Calculated properties

rhombohedral Y₄SnGe₃O₁₄ (R-3m, #166) | r²SCAN | ΔHf: -2.85 eV per atom
AgNbO3 (Pnma) | r²SCAN | ΔHf: -2.08 eV per atom
MgZnO2 (R-3m) | r²SCAN | ΔHf: -2.25 eV per atom
hexagonal Lu₃CuSiS₇ (P6₃, #173) | r²SCAN | ΔHf: -1.67 eV per atom
orthorhombic Sr₃SnSeS₃ (Pmn2₁, #31) | HSE | ΔHf: -1.84 eV per atom
rhombohedral GaSnBr₃ (R-3, #148) | optB86b-vdW | ΔHf: -0.67 eV per atom
triclinic (HF)₃(OF₂) (P1, #1), no spin | r2SCAN+rVV10 | ΔHf: -1.12 eV per atom
cubic CaMgRhH₆ (F-43m, #216) | r²SCAN | ΔHf: -0.44 eV per atom
hexagonal TcRh₂ (P-6m2, #187) | GGA-PBEsol | ΔHf: -0.12 eV per atom
tetragonal Sr₂H₂IBr (P4/nmm, #129) | r2SCAN+rVV10 | ΔHf: -1.50 eV per atom
hexagonal ordered Ba₀.₅Sr₀.₅Cu (P6₃mc, #186) | r²SCAN | ΔHf: -0.05 eV per atom
hexagonal SrZrN₂ (P6₃/mmc, #194) | r2SCAN+rVV10 | ΔHf: -1.64 eV per atom
Li3Ge2Cl7 (P1) | GGA-PBEsol | ΔHf: -1.35 eV per atom
hexagonal silver thiocyanate (P6₃mc, #186) | r²SCAN | ΔHf: 0.24 eV per atom [experimental value: AgSCN (C2/c): formation enthalpy 88 kJ/mol, or 0.228 eV/atom (298 K)]
tetragonal PdCd₃ (I4/mmm, #139) | r²SCAN | ΔHf: -0.25 eV per atom
Zr2CuSb3 (P-4m2) | r2SCAN+rVV10 | ΔHf: -0.55 eV per atom
orthorhombic CuBe₄As₃ (Ibca, #73) | r²SCAN | ΔHf: -0.11 eV per atom
tetragonal YRuSbO (P4/nmm, #129) | r²SCAN | ΔHf: -1.81 eV per atom
orthorhombic InSnSeCl (Cmcm, #63) | vdW-DF3-opt2 | ΔHf: -0.70 eV per atom
orthorhombic Gd₂SnS₅ (Pbam, #55) | r2SCAN+rVV10 | ΔHf: -1.70 eV per atom
triclinic PdTeIBr (P-1, #2) | r2SCAN+rVV10 | ΔHf: -0.35 eV per atom
orthorhombic KNbO₂(OH)₂ (Ama2, #40) | r²SCAN | ΔHf: -2.10 eV per atom
cubic TaIrAl₂ (Fm-3m, #225) | r²SCAN | ΔHf: -0.36 eV per atom
cubic YIn₃Te₄ (Pm-3m, #221) | r2SCAN+rVV10 | ΔHf: -0.71 eV per atom